Computed values

When rhombohedral elemental bismuth is calculated with DFT-LDA, the volume is 34 Å³/atom. In the lab, it shows a volume of 35.39 Å³/atom (diffraction).
We ran GFN1-xTB (tight binding) on TaNbW12 (space group Cmmm) and found that its bulk modulus is 300 GPa.